DFT results

When TiCo4Al3 [I4/mmm] (at 9 GPa) is calculated with MGGAC, the magnetic moment is 0.16 μ_B/atom.
When FeZrF6 [P4/mmm] (P4/mmm order with 67% unlike pairs) is calculated with hybrid DFT (HSE06), the magnetic moment is 0.50 μ_B/atom.
We ran DFT (PBEsol) on Mg4La2NdAg4 [Immm] and found that its magnetic moment is 0.36 μ_B/atom.
We ran WC on hematophanite (Pb4Fe3O8Cl) (at 3 GPa) and found that its magnetic moment is 0.79 μ_B/atom.
When Ir5Co [Amm2] (spins 90° spiral) is calculated with AM05, the magnetic moment is 0.00 μ_B/atom.
When fct CoPt (+2.25% shear strain between [100] and [001]) is calculated with WC, the magnetic moment is 1.14 μ_B/atom. Experiment gives unstrained CoPt (P4/mmm) a net moment of 1.2 μB/atom.
We ran HISS on Mn2CrGeS6 [R3] (+1.5% uniaxial strain along [0001]) and found that its magnetic moment is 1.05 μ_B/atom.
We ran PBEsol+SOC on Mn5Si2Al [I4/mmm] and found that its magnetic moment is 0.65 μ_B/atom.